crystal, space group, system, method, calculated VBM–CBM gap [eV], experiment
strontium tin sulfide (Sr4SnS5), "I4/m, no. 87", -, HSE06, 2.27, -
Ca2HFCl2, "P-4m2, no. 115", -, HSE06+D3(BJ), 5.57, -
rubidium gold sulfide (RbAuS2), "P4/mbm, no. 127", "(1 0 1) face, 14.5-Å-thick slab", optB88-vdW, 1.15, -
SrMgAl4, P6/mmm, -, HSE06, 0.00, -
intermetallic Nb2Pd(1 0 1) slab, "I4/mcm, no. 140", 9.9-Å-thick slab, BEEF-vdW, 0.00, -
TaNb3S8, R3m, -, rev-vdW-DF2, 0.00, -
SrAc2S2H4(1 0 0) slab, "I4/mmm, no. 139", 8.3-Å-thick slab, HSE06, 2.42, -
Ti2N2O, "Cmc2_1, no. 36", -, r2SCANh, 3.13, -
intermetallic Ta6V7(10-11) slab, "R-3m, no. 166", 12.8-Å-thick slab, HSEsol, 0.00, -
tungsten germanide (WGe2), "Pnma, no. 62", -, BEEF-vdW, 0.00, -
titanium germanide (Ti2Ge), -, "(10-10) thin film, around 12 angstroms thick, outermost titanium swapped out for zirconium", HSE06, 0.00, -
intermetallic RhCu5, "Cmmm, no. 65", -, PBEsol, 0.00, -
Hg2SnSiAs4(1 0 0) slab, "I-4, no. 82", 15.0-Å-thick slab, HSE06, 0.92, -
cesium potassium lithium antimonide (CsKLiSb), "P2_1/m, no. 11", -, r2SCANh, 1.87, -
AlIn2GaP3Sb, "Pm, no. 6", -, DD-r2SCANH, 1.31, -
Fe3As, P63/mmc, "(10-10) surface, 8.7 Å film", mBEEF, 0.00, -
MgCd3STe3, P3m1, "(11-20) surface, 6.7 Å film", HSE06, 2.71, -
tetragonal GeP(1 1 0) slab, "I4mm, no. 107", 10.0-Å-thick slab, HSE06, 0.00, bulk GeP (C2/m): band gap = 0.9 eV
Al3Ga3P5As, "P1, no. 1", -, DSH, 2.36, -
ScCuSnSe2Te(1 1 0) slab, "Cmcm, no. 63", 11.3-Å-thick slab, r2SCAN+SOC, 0.86, -
intermetallic Sc4Cu3Ag3, "Amm2, no. 38", -, r2SCAN+SOC, 0.00, -
Fr3HBr2, "P-3m1, no. 164", -, DD-r2SCANH+SOC, 5.05, -
intermetallic Ba2AgCu(11-20) slab, "R3m, no. 160", 4.6-Å-thick slab, HSE06, 0.00, -
intermetallic PtNiCu2, "P4mm, no. 99", -, rVV10, 0.00, -